| Crystal | Space group | Case | measured | Method | V/N [Å3/atom] |
|---|---|---|---|---|---|
| rock-salt NaCl | - | - | volume 22.43 Å³/atom (diffraction) | DFT-PBE | 23 |
| Pt2Ni2SiGe3 | Pm | - | - | DFT-PBE | 15 |
| TiTa | Cmmm | - | - | PET-OMAD-S (machine-learned potential) | 17 |
| Ga2Al3As4Sb | R3m | +2.4% (10-10) biaxial strain | - | PET-OMat-S (machine-learned potential) | 26 |